Computed values

1. Ga2S2Te (space group I41md), +1.2% biaxial strain in the (001) plane: PBEsol unit-cell parameter a 7.141 Å, c 10.03 Å, ρ 4.303 g/cm^3, average nearest-neighbor distance 2.347 Å, smallest first-neighbour distance of gallium 2.291 Å, largest Ga–ligand distance in the first coordination shell 2.569 Å
2. HfSn3S8 (space group P2/m): PBE+D3(BJ) ΔEf -0.79 eV atom⁻¹
3. B2 TiRu (space group Pm-3m), at 1.5 GPa: PET-OMat-S (machine-learned potential) average volume per atom 14.5 Å³ per atom [measured: TiRu (Pm-3m) at ambient pressure: volume 14.47 Å³/atom (diffraction)]
4. cubic Na3SbSe4 (space group I-43m): LDA calculated Eg (direct) 0.507 eV
5. Re2WTaTe8 (space group Pm): rev-vdW-DF2 (remark: doubtful: it includes the strain energy of another functional's geometry) ΔEf -0.10 eV atom⁻¹
6. Ru2PtNi (space group P4/mmm): RPBE C13 201.7 GPa, C33 346.4 GPa, C44 166.2 GPa, Poisson's ratio (Voigt–Reuss–Hill average) 0.295, polycrystalline longitudinal sound velocity 5.527 km s⁻¹, polycrystalline transverse sound velocity 2.979 km s⁻¹
7. Sr2ZrTiO6 (space group I4/m), -0.75% uniaxial strain along [110]: rigid-ion Morse (force field) average volume per atom 13.1 Å³ per atom
8. WZ InP: PBE lowest optical-branch frequency at the BZ center (negative for an imaginary mode) 53.67 cm⁻¹